compound & symmetry & case & method & remark & highest Γ-point phonon frequency [1/cm] & measured \\
\hline
Li$_{2}$Na$_{2}$O$_{4}$Ti & C2/m & in the unit cell of Na$_{2}$Li$_{2}$HfO$_{4}$ & GGA-PBEsol & without LO-TO splitting & 602 & - \\
CaHfNa$_{2}$Te$_{4}$ & P2/m & pressure: 8 GPa & LDA & without LO-TO splitting & 264 & - \\
ScZn$_{2}$ & P6/mmm & biaxial ε$_{∥}$ = -2%, (0001) plane & HSE06 & without LO-TO splitting & 237 & - \\
ordered PbZnSe$_{1.5}$Te$_{0.5}$ & C2 & - & r²SCAN & without LO-TO splitting & 211 & - \\
half-Heusler PdSnZr & - & - & PET-MAD-S 1.6 (machine-learned potential) & without LO-TO splitting & 200 & - \\
O$_{8}$P$_{2}$SrV & C2/m & - & GGA-PBEsol & without LO-TO splitting & 1157 & - \\
Nb$_{2}$Ru & P$\bar{3}$m1 & - & HSE12s & without LO-TO splitting & 260 & - \\
delafossite CuAlO2 & R-3m & +1.5% biaxial strain in the (10-10) plane, other dimensions held & PET-OMat-S (machine-learned potential) & without LO-TO splitting & 693 & unstrained CuAlO2 (rhombohedral delafossite, R-3m): highest zone-centre phonon 767.2 cm⁻¹ (Raman spectroscopy) \\